Relaxed structures from a DFT study of interstitial Fe in Nb2O5 (C2/c)

They can include metastable forms and reference structures, such as a clean host or a free molecule. Learned potentials proposed many of the starting structures, and made any amorphous part.

A periodic cell (FeNb20O50, charge +2), relaxed in r2SCAN with forces of up to 0.15 eV/Å left:
71
Lattice="6.3972 -7.3394 0.0298 -7.8231 -2.4465 5.3619 -4.9713 -7.3394 -5.4214" pbc="T T T"
Nb -3.544 -11.025 -4.088
Nb -0.745 -13.51 -4.02
O -5.33 -6.877 -4.042
Nb -3.536 -6.236 -4.029
O -1.745 -15.045 -3.386
O -1.745 -10.141 -3.387
O 2.086 -11.824 -3.015
O -4.262 -9.501 -2.916
O -0.722 -12.509 -2.494
O -7.107 -10.087 -2.544
O -0.714 -7.611 -2.517
O -3.231 -11.867 -2.055
O 3.141 -9.415 -1.958
O -3.254 -6.949 -2.037
Nb -4.126 -13.454 -1.449
Nb -7.802 -8.577 -1.397
Nb -4.249 -8.522 -1.377
O -6.044 -7.812 -1.363
Nb -1.425 -10.958 -1.341
Nb 2.158 -10.963 -1.325
O 0.367 -10.259 -1.301
Nb -1.407 -6.073 -1.349
Nb 2.145 -6.066 -1.321
O 0.365 -5.333 -1.321
O -6.009 -12.733 -1.246
O -8.852 -11.875 -0.755
O -2.471 -14.34 -0.713
O -2.457 -9.412 -0.717
O 3.975 -6.944 -0.665
O -2.457 -4.535 -0.715
O -4.969 -5.213 -0.266
O -5.035 -14.96 -0.209
O -4.974 -10.082 -0.225
O 1.452 -7.617 -0.181
O 1.425 -2.724 -0.208
O -1.56 -11.962 0.185
O -7.818 -9.528 0.161
O -1.434 -7.06 0.181
O -1.423 -2.168 0.198
O -7.698 -14.314 0.257
Fe -5.955 -13.444 0.6
O -10.356 -10.168 0.63
O -4.108 -12.683 0.719
O -3.949 -7.715 0.676
O 2.502 -5.223 0.693
O -3.949 -2.835 0.656
O -6.779 -11.857 1.327
Nb -8.564 -11.044 1.315
O -0.365 -9.346 1.324
Nb -2.138 -8.592 1.346
Nb 1.423 -8.64 1.329
O -6.761 -6.886 1.326
Nb -8.535 -6.18 1.338
Nb -4.966 -6.161 1.294
Nb -2.123 -3.725 1.327
Nb -4.96 -10.964 1.356
O -0.349 -4.454 1.37
O -3.178 -10.148 1.993
O -9.586 -7.711 1.965
O -3.161 -5.264 1.988
O 0.685 -7.066 2.449
O -5.697 -4.621 2.438
O -5.737 -9.498 2.49
O -2.119 -7.61 2.885
O -8.561 -5.171 2.85
O -4.64 -6.982 3.379
O -4.669 -2.088 3.352
O -1.071 -10.245 4.034
Nb -2.881 -6.069 4.011
Nb -5.691 -3.639 3.968
Nb -2.855 -10.964 4.057

A periodic cell (FeNb20O50, charge +2, atomic moments summing to 2 μB), relaxed in r2SCAN with forces of up to 0.30 eV/Å left:
71
Lattice="6.3972 -7.3394 0.0298 -7.8231 -2.4465 5.3619 -4.9713 -7.3394 -5.4214" pbc="T T T"
Nb -3.554 -11.016 -4.104
Nb -0.746 -13.5 -4.034
O -5.334 -6.882 -4.045
Nb -3.534 -6.269 -4.015
O -1.743 -15.035 -3.394
O -1.744 -10.129 -3.401
O 2.097 -11.879 -2.952
O -4.263 -9.487 -2.935
O -0.729 -12.499 -2.507
O -7.107 -10.073 -2.549
O -0.721 -7.607 -2.532
O -3.237 -11.853 -2.078
O 3.143 -9.401 -1.976
O -3.254 -6.947 -2.042
Nb -4.15 -13.414 -1.461
O -6.016 -12.698 -1.413
Nb -1.424 -10.946 -1.357
Nb -7.817 -8.556 -1.398
Nb -4.261 -8.524 -1.385
O -6.05 -7.804 -1.371
Nb -1.41 -6.047 -1.358
Nb 2.151 -10.953 -1.333
O 0.357 -10.242 -1.311
Nb 2.146 -6.053 -1.323
O 0.364 -5.323 -1.334
O -8.847 -11.86 -0.768
O -2.493 -14.341 -0.713
O -2.464 -9.406 -0.73
O 3.972 -6.937 -0.676
O -2.457 -4.525 -0.722
O -4.982 -5.199 -0.26
O -5.087 -14.922 -0.158
O -4.986 -10.079 -0.245
O 1.448 -7.608 -0.185
O 1.431 -2.717 -0.226
O -7.72 -14.303 0.241
O -1.578 -11.959 0.166
O -7.814 -9.527 0.151
O -1.432 -7.05 0.168
O -1.425 -2.158 0.19
Fe -6.009 -13.408 0.563
O -10.353 -10.168 0.616
O -4.137 -12.662 0.7
O -3.954 -7.711 0.659
O 2.493 -5.218 0.684
O -3.943 -2.826 0.661
O -6.766 -11.865 1.322
Nb -8.564 -11.037 1.307
O -0.364 -9.345 1.315
Nb -2.126 -8.572 1.326
Nb 1.423 -8.631 1.326
O -6.778 -6.885 1.312
Nb -8.546 -6.175 1.32
Nb -4.978 -6.163 1.28
O -0.351 -4.44 1.326
Nb -2.133 -3.715 1.331
Nb -4.936 -10.917 1.358
O -3.175 -10.138 1.974
O -9.588 -7.712 1.96
O -3.176 -5.259 1.971
O -5.708 -4.617 2.423
O -5.751 -9.486 2.482
O 0.692 -7.083 2.47
O -8.571 -5.162 2.832
O -2.131 -7.615 2.874
O -4.664 -2.086 3.347
O -4.652 -6.974 3.369
Nb -5.698 -3.636 3.949
O -1.073 -10.235 4.028
Nb -2.883 -6.046 3.977
Nb -2.856 -10.961 4.051

A periodic cell (FeNb20O50, charge +2, atomic moments summing to 3.9 μB), relaxed in r2SCAN with forces of up to 0.22 eV/Å left:
71
Lattice="6.3972 -7.3394 0.0298 -7.8231 -2.4465 5.3619 -4.9713 -7.3394 -5.4214" pbc="T T T"
Nb -3.539 -11.037 -4.091
Nb -0.742 -13.535 -4.02
O -5.32 -6.886 -4.048
Nb -3.501 -6.3 -4.009
O -1.751 -15.068 -3.383
O -1.713 -10.148 -3.413
O 2.07 -11.881 -2.951
O -4.236 -9.487 -2.93
O -0.724 -12.507 -2.513
O -7.106 -10.092 -2.524
O -0.726 -7.606 -2.518
O -3.228 -11.858 -2.049
O 3.173 -9.416 -1.962
O -3.248 -6.94 -2.025
Nb -4.152 -13.419 -1.429
Nb -7.82 -8.558 -1.379
Nb -4.256 -8.523 -1.383
O -6.047 -7.809 -1.384
Nb -1.402 -6.033 -1.359
O -6.026 -12.767 -1.306
Nb -1.41 -10.951 -1.347
Nb 2.158 -10.95 -1.325
O 0.373 -10.23 -1.327
Nb 2.144 -6.074 -1.305
O 0.369 -5.32 -1.33
O -2.482 -14.337 -0.7
O -8.837 -11.869 -0.744
O -2.451 -9.41 -0.724
O 3.945 -6.987 -0.667
O -2.448 -4.52 -0.712
O -4.975 -5.192 -0.259
O -4.975 -10.068 -0.242
O 1.417 -7.63 -0.178
O 1.442 -2.743 -0.217
O -5.018 -14.938 -0.118
O -7.856 -14.433 0.147
O -1.496 -11.951 0.176
O -7.812 -9.527 0.168
O -1.411 -7.039 0.177
O -1.401 -2.164 0.225
Fe -6.224 -13.509 0.629
O -10.33 -10.196 0.628
O -4.036 -12.603 0.71
O -3.951 -7.709 0.662
O 2.451 -5.266 0.71
O -3.937 -2.829 0.669
Nb -8.524 -11.047 1.328
O -0.357 -9.362 1.337
Nb 1.428 -8.638 1.341
Nb -2.095 -8.546 1.311
O -6.794 -6.886 1.285
Nb -5.008 -6.178 1.272
Nb -8.569 -6.149 1.326
Nb -2.126 -3.717 1.349
O -6.7 -11.8 1.351
Nb -4.851 -10.885 1.369
O -0.348 -4.447 1.367
O -3.139 -10.129 1.995
O -9.586 -7.705 1.984
O -3.174 -5.269 1.974
O -5.691 -4.63 2.441
O -5.742 -9.5 2.495
O 0.701 -7.086 2.498
O -2.114 -7.618 2.869
O -8.543 -5.16 2.854
O -4.679 -7 3.346
O -4.657 -2.099 3.37
Nb -2.928 -6.049 3.93
Nb -5.692 -3.647 3.97
Nb -2.837 -10.976 4.082
O -1.058 -10.236 4.063

A periodic cell (FeNb20O50, charge +4, atomic moments summing to 1.9 μB), relaxed in r2SCAN with forces of up to 0.31 eV/Å left:
71
Lattice="6.3972 -7.3394 0.0298 -7.8231 -2.4465 5.3619 -4.9713 -7.3394 -5.4214" pbc="T T T"
Nb -3.534 -10.999 -4.094
O -5.327 -6.879 -4.073
Nb -0.754 -13.521 -4.016
Nb -3.51 -6.361 -3.974
O -1.745 -15.035 -3.374
O -1.728 -10.145 -3.394
O 2.064 -11.826 -3.043
O -4.246 -9.468 -2.942
O -0.723 -12.504 -2.503
O -7.103 -10.08 -2.545
O -0.727 -7.608 -2.539
O -3.246 -11.866 -2.071
O -3.269 -6.929 -2.024
O 3.149 -9.398 -1.945
Nb -4.123 -13.451 -1.476
Nb -7.803 -8.582 -1.384
Nb -4.268 -8.541 -1.37
O -6.051 -7.803 -1.367
Nb -1.401 -6.039 -1.369
Nb -1.432 -10.958 -1.347
Nb 2.158 -10.92 -1.305
O 0.368 -10.259 -1.302
Nb 2.116 -6.095 -1.266
O 0.371 -5.307 -1.309
O -6.044 -12.833 -1.15
O -2.524 -14.352 -0.702
O -8.833 -11.889 -0.749
O -2.459 -9.408 -0.728
O 3.988 -6.934 -0.675
O -2.457 -4.524 -0.718
O -4.978 -5.207 -0.296
O -4.985 -10.076 -0.241
O 1.453 -7.617 -0.161
O 1.431 -2.733 -0.232
O -5.053 -14.922 -0.102
O -1.639 -11.97 0.173
O -7.799 -9.557 0.16
O -1.416 -7.044 0.17
O -1.395 -2.152 0.209
O -7.617 -14.236 0.259
O -10.328 -10.204 0.615
O -3.942 -2.836 0.648
Fe -5.997 -13.519 0.662
O -4.257 -12.683 0.74
O -3.948 -7.703 0.675
O 2.538 -5.205 0.674
Nb -5.004 -6.163 1.247
Nb -8.5 -11.076 1.322
O -0.354 -9.378 1.307
Nb -2.091 -8.545 1.301
O -6.789 -6.89 1.3
Nb -8.553 -6.185 1.335
Nb -2.082 -3.694 1.314
O -6.699 -11.905 1.371
Nb -4.902 -10.827 1.404
Nb 1.419 -8.665 1.358
O -0.331 -4.456 1.392
O -3.16 -10.141 1.98
O -9.603 -7.713 1.981
O -3.13 -5.267 1.993
O -5.667 -4.636 2.425
O -5.806 -9.485 2.489
O 0.656 -7.082 2.451
O -8.579 -5.156 2.836
O -2.105 -7.641 2.882
O -4.657 -2.09 3.344
O -4.647 -7.002 3.381
Nb -2.972 -6.068 3.867
O -1.044 -10.232 4.035
Nb -5.682 -3.653 3.958
Nb -2.818 -10.947 4.064

A periodic cell (FeNb20O50, charge +4, atomic moments summing to 3.9 μB), relaxed in r2SCAN with forces of up to 0.27 eV/Å left:
71
Lattice="6.3972 -7.3394 0.0298 -7.8231 -2.4465 5.3619 -4.9713 -7.3394 -5.4214" pbc="T T T"
Nb -3.536 -11.002 -4.103
O -5.323 -6.88 -4.064
Nb -0.758 -13.521 -4.023
Nb -3.507 -6.379 -3.942
O -1.736 -15.032 -3.369
O -1.725 -10.144 -3.394
O 2.094 -11.907 -2.914
O -4.244 -9.472 -2.948
O -0.723 -12.501 -2.511
O -7.099 -10.075 -2.536
O -0.725 -7.615 -2.534
O -3.246 -11.87 -2.08
O 3.152 -9.393 -1.95
O -3.254 -6.951 -2.013
Nb -4.153 -13.423 -1.477
Nb -1.424 -10.957 -1.351
Nb -7.817 -8.566 -1.374
Nb -4.273 -8.558 -1.367
O -6.052 -7.81 -1.359
Nb -1.394 -6.023 -1.363
O -6.055 -12.796 -1.321
Nb 2.163 -10.914 -1.276
O 0.363 -10.25 -1.308
Nb 2.139 -6.074 -1.28
O 0.379 -5.31 -1.313
O -8.831 -11.889 -0.757
O -2.551 -14.362 -0.685
O -2.459 -9.415 -0.727
O 3.996 -6.933 -0.679
O -2.444 -4.521 -0.705
O -4.988 -5.201 -0.265
O -4.985 -10.092 -0.249
O 1.468 -7.613 -0.162
O 1.433 -2.731 -0.237
O -5.104 -14.898 -0.057
O -1.643 -11.978 0.167
O -7.793 -9.561 0.161
O -1.404 -7.038 0.175
O -1.387 -2.142 0.214
O -7.632 -14.224 0.256
O -10.322 -10.206 0.612
Fe -6.048 -13.525 0.745
O -4.281 -12.673 0.729
O -3.946 -7.715 0.669
O 2.536 -5.208 0.67
O -3.932 -2.837 0.668
O -6.695 -11.905 1.341
Nb -8.528 -11.062 1.32
O -0.349 -9.38 1.303
Nb -2.08 -8.531 1.295
O -6.807 -6.908 1.297
Nb -8.559 -6.187 1.327
Nb -5.018 -6.185 1.252
Nb -2.073 -3.667 1.318
Nb -4.877 -10.812 1.412
Nb 1.419 -8.653 1.353
O -0.327 -4.454 1.364
O -3.145 -10.145 1.977
O -9.598 -7.725 1.985
O -3.138 -5.266 1.966
O -5.675 -4.647 2.423
O -5.809 -9.487 2.485
O 0.669 -7.098 2.469
O -8.584 -5.16 2.831
O -2.119 -7.668 2.893
O -4.65 -2.097 3.346
O -4.642 -7.005 3.359
Nb -2.933 -6.014 3.811
Nb -5.679 -3.658 3.947
O -1.041 -10.233 4.034
Nb -2.814 -10.946 4.058

A periodic cell (FeNb20O50, atomic moments summing to 2.1 μB), relaxed in r2SCAN with forces of up to 0.16 eV/Å left:
71
Lattice="6.3972 -7.3394 0.0298 -7.8231 -2.4465 5.3619 -4.9713 -7.3394 -5.4214" pbc="T T T"
Nb -3.542 -11.04 -4.086
O -5.336 -6.907 -4.058
Nb -0.728 -13.501 -4.043
Nb -3.555 -6.202 -4.018
O -1.739 -15.046 -3.401
O -1.766 -10.148 -3.394
O 2.122 -11.919 -2.903
O -4.273 -9.515 -2.915
O -7.102 -10.073 -2.554
O -0.708 -12.514 -2.504
O -0.719 -7.6 -2.503
O -3.219 -11.863 -2.038
O 3.168 -9.409 -1.975
O -3.238 -6.993 -2.017
Nb -4.167 -13.436 -1.408
O -6.014 -12.68 -1.364
Nb -4.253 -8.555 -1.363
Nb -7.805 -8.547 -1.396
O -6.031 -7.807 -1.364
Nb -1.43 -10.974 -1.347
Nb 2.133 -10.928 -1.29
O 0.354 -10.226 -1.344
Nb -1.432 -6.076 -1.336
Nb 2.135 -6.067 -1.34
O 0.349 -5.342 -1.332
O -8.862 -11.875 -0.757
O -2.432 -14.33 -0.724
O -2.446 -9.424 -0.701
O 3.958 -6.961 -0.673
O -2.447 -4.524 -0.708
O -4.997 -14.996 -0.241
O -4.963 -10.103 -0.228
O 1.435 -7.627 -0.189
O -4.973 -5.19 -0.239
O 1.417 -2.734 -0.206
O -7.772 -14.367 0.221
O -1.453 -11.962 0.186
O -7.837 -9.504 0.152
O -1.432 -7.06 0.196
O -1.425 -2.165 0.187
O -10.376 -10.175 0.615
Fe -5.978 -13.38 0.655
O -3.95 -12.678 0.687
O -3.945 -7.715 0.681
O 2.463 -5.248 0.701
O -3.949 -2.824 0.669
O -6.849 -11.77 1.317
Nb -8.627 -11.009 1.319
O -0.361 -9.346 1.331
Nb 1.415 -8.603 1.349
O -6.75 -6.905 1.303
Nb -8.538 -6.175 1.335
Nb -4.977 -6.169 1.303
Nb -2.128 -3.726 1.332
Nb -4.97 -11.014 1.359
Nb -2.144 -8.611 1.355
O -0.354 -4.454 1.356
O -3.152 -10.151 2
O -9.578 -7.714 1.965
O -3.166 -5.259 1.98
O -5.731 -9.504 2.496
O 0.699 -7.078 2.473
O -5.693 -4.623 2.454
O -2.126 -7.618 2.891
O -8.529 -5.177 2.857
O -4.666 -6.982 3.365
O -4.658 -2.095 3.357
Nb -2.853 -10.96 4.046
O -1.071 -10.237 4.027
Nb -2.871 -6.056 3.991
Nb -5.689 -3.63 3.986

A periodic cell (FeNb20O50, charge +1, atomic moments summing to 3 μB), relaxed in r2SCAN with forces of up to 0.15 eV/Å left:
71
Lattice="6.3972 -7.3394 0.0298 -7.8231 -2.4465 5.3619 -4.9713 -7.3394 -5.4214" pbc="T T T"
Nb -3.544 -11.039 -4.089
Nb -0.733 -13.507 -4.034
O -5.328 -6.888 -4.04
Nb -3.523 -6.262 -4.023
O -1.74 -15.05 -3.39
O -1.741 -10.145 -3.399
O 2.096 -11.867 -2.961
O -4.256 -9.5 -2.92
O -0.716 -12.505 -2.505
O -7.103 -10.081 -2.541
O -0.742 -7.605 -2.51
O -3.222 -11.859 -2.046
O 3.161 -9.422 -1.975
O -3.253 -6.956 -2.021
Nb -4.149 -13.425 -1.413
O -6.012 -12.717 -1.364
Nb -7.808 -8.556 -1.389
Nb -4.251 -8.534 -1.374
O -6.038 -7.81 -1.366
Nb -1.418 -10.966 -1.341
Nb 2.149 -10.957 -1.318
O 0.368 -10.241 -1.311
Nb -1.413 -6.059 -1.34
Nb 2.143 -6.069 -1.326
O 0.356 -5.332 -1.333
O -2.448 -14.339 -0.713
O -8.851 -11.865 -0.75
O -2.452 -9.418 -0.713
O 3.956 -6.967 -0.665
O -2.454 -4.525 -0.711
O -4.969 -5.205 -0.257
O -5.001 -14.991 -0.175
O -4.983 -10.088 -0.243
O 1.429 -7.621 -0.181
O 1.43 -2.737 -0.212
O -7.798 -14.381 0.195
O -1.481 -11.958 0.187
O -7.827 -9.525 0.159
O -1.43 -7.054 0.188
O -1.421 -2.165 0.2
Fe -6.054 -13.377 0.598
O -10.363 -10.192 0.625
O -3.989 -12.652 0.689
O -3.95 -7.72 0.673
O 2.461 -5.249 0.707
O -3.946 -2.827 0.666
Nb -8.576 -11.035 1.323
Nb -4.929 -10.956 1.348
O -0.357 -9.349 1.335
Nb -2.127 -8.595 1.344
Nb 1.425 -8.62 1.344
O -6.768 -6.897 1.297
Nb -8.55 -6.168 1.337
Nb -4.985 -6.178 1.288
Nb -2.131 -3.723 1.339
O -6.788 -11.784 1.414
O -0.353 -4.448 1.351
O -3.151 -10.146 1.998
O -9.584 -7.712 1.974
O -3.175 -5.262 1.971
O -5.699 -4.627 2.439
O -5.718 -9.486 2.491
O 0.702 -7.092 2.499
O -2.125 -7.619 2.881
O -8.538 -5.178 2.862
O -4.672 -6.98 3.362
O -4.657 -2.101 3.363
O -1.07 -10.244 4.041
Nb -2.898 -6.057 3.972
Nb -5.691 -3.643 3.969
Nb -2.853 -10.968 4.056

A periodic cell (FeNb20O50, charge +3, atomic moments summing to 1 μB), relaxed in r2SCAN with forces of up to 0.34 eV/Å left:
71
Lattice="6.3972 -7.3394 0.0298 -7.8231 -2.4465 5.3619 -4.9713 -7.3394 -5.4214" pbc="T T T"
Nb -3.549 -11.021 -4.096
Nb -0.746 -13.515 -4.014
O -5.327 -6.879 -4.037
Nb -3.515 -6.31 -3.997
O -1.745 -15.046 -3.379
O -1.738 -10.142 -3.394
O 2.062 -11.795 -3.061
O -4.251 -9.488 -2.926
O -0.73 -12.508 -2.493
O -7.107 -10.094 -2.542
O -0.728 -7.616 -2.529
O -3.237 -11.865 -2.065
O 3.143 -9.409 -1.953
O -3.271 -6.922 -2.034
Nb -4.099 -13.452 -1.456
Nb -7.798 -8.591 -1.395
Nb -4.255 -8.531 -1.374
O -6.046 -7.814 -1.364
Nb -1.397 -6.055 -1.356
Nb -1.421 -10.954 -1.341
Nb 2.159 -10.957 -1.332
O 0.371 -10.255 -1.31
Nb 2.137 -6.078 -1.297
O 0.372 -5.319 -1.318
O -6.021 -12.781 -1.181
O -8.845 -11.877 -0.761
O -2.491 -14.356 -0.702
O -2.457 -9.407 -0.724
O 3.978 -6.942 -0.665
O -2.457 -4.53 -0.725
O -4.969 -5.217 -0.293
O -4.979 -10.075 -0.231
O 1.447 -7.613 -0.17
O 1.432 -2.728 -0.22
O -5.073 -14.916 -0.122
O -1.586 -11.966 0.178
O -7.805 -9.55 0.16
O -1.425 -7.052 0.172
O -1.414 -2.166 0.208
O -7.701 -14.288 0.259
Fe -5.976 -13.442 0.62
O -10.341 -10.186 0.616
O -3.949 -2.837 0.64
O -4.147 -12.663 0.72
O -3.946 -7.71 0.672
O 2.507 -5.221 0.691
O -6.734 -11.881 1.324
Nb -8.545 -11.061 1.317
O -0.359 -9.354 1.317
Nb 1.427 -8.652 1.336
Nb -2.113 -8.566 1.33
O -6.767 -6.884 1.319
Nb -8.537 -6.182 1.341
Nb -4.972 -6.157 1.268
Nb -2.119 -3.728 1.325
Nb -4.911 -10.896 1.377
O -0.349 -4.459 1.376
O -3.167 -10.138 1.991
O -9.589 -7.715 1.973
O -3.161 -5.266 1.985
O -5.696 -4.623 2.418
O -5.764 -9.499 2.494
O 0.678 -7.078 2.467
O -8.568 -5.165 2.849
O -2.106 -7.607 2.879
O -4.644 -6.991 3.379
O -4.664 -2.094 3.35
Nb -5.695 -3.649 3.95
O -1.063 -10.236 4.04
Nb -2.935 -6.09 3.984
Nb -2.84 -10.962 4.071

A periodic cell (FeNb20O50, charge +3, atomic moments summing to 2.9 μB), relaxed in r2SCAN with forces of up to 0.30 eV/Å left:
71
Lattice="6.3972 -7.3394 0.0298 -7.8231 -2.4465 5.3619 -4.9713 -7.3394 -5.4214" pbc="T T T"
Nb -3.541 -11.033 -4.097
O -5.324 -6.879 -4.057
Nb -0.758 -13.528 -4.017
Nb -3.509 -6.339 -3.969
O -1.759 -15.062 -3.376
O -1.717 -10.143 -3.42
O 2.021 -11.813 -3.036
O -4.234 -9.479 -2.933
O -0.73 -12.502 -2.512
O -7.115 -10.098 -2.528
O -0.738 -7.609 -2.537
O -3.23 -11.853 -2.053
O 3.174 -9.421 -1.959
O -3.275 -6.916 -2.028
Nb -4.116 -13.424 -1.437
Nb -7.809 -8.578 -1.386
Nb -4.263 -8.542 -1.372
O -6.051 -7.811 -1.386
Nb -1.391 -6.026 -1.374
Nb -1.405 -10.946 -1.343
Nb 2.158 -10.943 -1.322
O 0.382 -10.222 -1.329
Nb 2.134 -6.105 -1.303
O 0.373 -5.314 -1.333
O -6.041 -12.808 -1.161
O -2.506 -14.354 -0.697
O -8.838 -11.876 -0.747
O -2.453 -9.407 -0.724
O 3.947 -6.982 -0.668
O -2.45 -4.519 -0.721
O -4.967 -5.201 -0.295
O -4.987 -10.073 -0.243
O 1.414 -7.625 -0.171
O 1.439 -2.741 -0.223
O -5.08 -14.874 -0.072
O -7.843 -14.402 0.164
O -1.486 -11.957 0.17
O -7.801 -9.549 0.165
O -1.41 -7.035 0.162
O -1.398 -2.165 0.231
Fe -6.115 -13.503 0.644
O -10.33 -10.186 0.62
O -3.944 -2.829 0.648
O -4.006 -12.58 0.714
O -3.949 -7.706 0.664
O 2.456 -5.26 0.703
O -6.683 -11.885 1.331
Nb -8.512 -11.064 1.317
O -0.358 -9.362 1.33
Nb 1.425 -8.647 1.347
Nb -2.085 -8.524 1.306
O -6.785 -6.886 1.279
Nb -5.005 -6.168 1.255
Nb -8.56 -6.147 1.335
Nb -2.124 -3.727 1.341
Nb -4.822 -10.875 1.375
O -0.35 -4.452 1.394
O -3.137 -10.114 1.999
O -9.603 -7.696 1.984
O -3.169 -5.271 1.981
O -5.689 -4.632 2.426
O -5.774 -9.53 2.493
O 0.681 -7.075 2.495
O -2.092 -7.598 2.868
O -8.536 -5.156 2.86
O -4.669 -7.013 3.347
O -4.664 -2.097 3.362
Nb -2.969 -6.088 3.943
Nb -5.694 -3.652 3.958
Nb -2.825 -10.973 4.091
O -1.052 -10.227 4.064

A periodic cell (FeNb20O50, charge +3, atomic moments summing to 4.8 μB), relaxed in r2SCAN with forces of up to 0.23 eV/Å left:
71
Lattice="6.3972 -7.3394 0.0298 -7.8231 -2.4465 5.3619 -4.9713 -7.3394 -5.4214" pbc="T T T"
Nb -3.531 -11.018 -4.097
O -5.323 -6.862 -4.065
Nb -0.756 -13.528 -4.037
Nb -3.487 -6.354 -3.994
O -1.748 -15.046 -3.38
O -1.721 -10.146 -3.411
O 2.092 -11.896 -2.92
O -4.24 -9.474 -2.945
O -0.722 -12.494 -2.531
O -7.106 -10.079 -2.531
O -0.726 -7.604 -2.532
O -3.245 -11.869 -2.052
O 3.166 -9.402 -1.95
O -3.247 -6.945 -2.02
Nb -4.163 -13.43 -1.436
Nb -1.423 -10.962 -1.353
Nb -7.815 -8.557 -1.378
Nb -4.264 -8.531 -1.383
O -6.048 -7.801 -1.381
Nb -1.404 -6.025 -1.363
Nb 2.159 -10.909 -1.273
O 0.369 -10.238 -1.331
Nb 2.126 -6.093 -1.293
O 0.37 -5.312 -1.322
O -6.065 -12.825 -1.217
O -8.827 -11.874 -0.76
O -2.508 -14.337 -0.705
O -2.456 -9.416 -0.729
O 3.969 -6.956 -0.675
O -2.445 -4.516 -0.701
O -4.984 -10.072 -0.255
O -4.985 -5.191 -0.266
O 1.437 -7.628 -0.17
O 1.438 -2.746 -0.233
O -5.012 -14.947 -0.085
O -7.777 -14.322 0.172
O -1.54 -11.96 0.172
O -7.81 -9.532 0.164
O -1.406 -7.044 0.167
O -1.396 -2.15 0.22
O -10.324 -10.223 0.61
O -4.116 -12.623 0.721
O -3.951 -7.71 0.66
O 2.481 -5.244 0.69
O -3.941 -2.828 0.668
Fe -6.148 -13.56 0.774
Nb -8.513 -11.054 1.323
O -0.351 -9.376 1.318
Nb -2.088 -8.546 1.29
O -6.808 -6.891 1.278
Nb -8.579 -6.157 1.325
Nb -5.024 -6.184 1.253
Nb -2.094 -3.697 1.335
O -6.693 -11.818 1.359
Nb -4.854 -10.857 1.37
Nb 1.416 -8.638 1.361
O -0.337 -4.451 1.387
O -3.138 -10.133 1.988
O -9.589 -7.714 1.985
O -3.152 -5.266 1.969
O -5.678 -4.643 2.43
O -5.759 -9.49 2.487
O 0.67 -7.087 2.489
O -8.558 -5.158 2.846
O -2.112 -7.633 2.86
O -4.666 -7.005 3.351
O -4.655 -2.095 3.355
Nb -2.962 -6.054 3.859
O -1.046 -10.237 4.047
Nb -5.682 -3.655 3.957
Nb -2.822 -10.959 4.071

A periodic cell (FeNb20O50, charge +6), relaxed in r2SCAN with forces of up to 0.55 eV/Å left:
71
Lattice="6.3972 -7.3394 0.0298 -7.8231 -2.4465 5.3619 -4.9713 -7.3394 -5.4214" pbc="T T T"
Nb -0.753 -13.621 -4.199
Nb -3.596 -11.102 -4.066
O -5.36 -6.874 -4.073
Nb -3.551 -6.177 -4.061
O -1.752 -15.058 -3.407
O -1.691 -10.198 -3.428
O -4.23 -9.542 -2.869
O 2.088 -11.979 -2.837
O -6.984 -10.085 -2.534
O -0.76 -7.692 -2.438
O -0.642 -12.637 -2.299
O -3.134 -11.883 -2.049
O 3.169 -9.423 -2.048
O -3.273 -6.98 -2.016
Nb -1.498 -10.659 -1.521
Nb -7.898 -8.751 -1.462
Nb -4.239 -13.395 -1.377
Nb 2.215 -10.891 -1.363
Nb -4.348 -8.498 -1.38
O -6.14 -7.638 -1.442
O 0.289 -5.345 -1.396
O -5.981 -12.647 -1.325
O 0.339 -10.282 -1.261
Nb -1.483 -6.15 -1.3
Nb 1.989 -6.18 -1.26
O -2.102 -14.224 -0.732
O -8.855 -11.863 -0.73
Fe -6.751 -5.972 -0.748
O -2.589 -4.596 -0.652
O -2.503 -9.343 -0.64
O 3.942 -6.971 -0.633
O -5.221 -5.413 -0.383
O -4.746 -14.922 -0.177
O -5.023 -9.999 -0.223
O 1.362 -7.684 -0.182
O 1.396 -2.763 -0.189
O -1.329 -12.004 -0.004
O -1.491 -2.201 0.146
O -7.813 -9.466 0.214
O -7.803 -14.353 0.292
O -1.453 -7.044 0.275
O -3.833 -12.538 0.663
O -10.354 -10.162 0.678
O -4.014 -7.662 0.685
O 2.438 -5.282 0.719
O -4.019 -2.871 0.698
O -6.75 -6.71 1.094
O -6.749 -11.768 1.323
Nb -8.516 -10.982 1.303
Nb -5 -10.981 1.32
O -0.389 -4.491 1.315
Nb -2.146 -3.716 1.294
O -0.43 -9.35 1.392
Nb 1.339 -8.671 1.389
Nb -2.179 -8.558 1.432
Nb -8.674 -6.164 1.416
Nb -4.887 -6.271 1.696
O -3.187 -10.13 2.038
O -9.588 -7.702 2.043
O -3.214 -5.243 2.013
O -5.738 -4.553 2.429
O -5.71 -9.496 2.495
O 0.733 -7.089 2.549
O -8.457 -5.143 2.888
O -2.21 -7.578 2.976
O -4.674 -2.092 3.396
O -4.738 -6.985 3.453
Nb -2.796 -10.947 4.018
O -1.062 -10.187 4.127
Nb -5.73 -3.724 4.062
Nb -2.776 -6.052 4.174
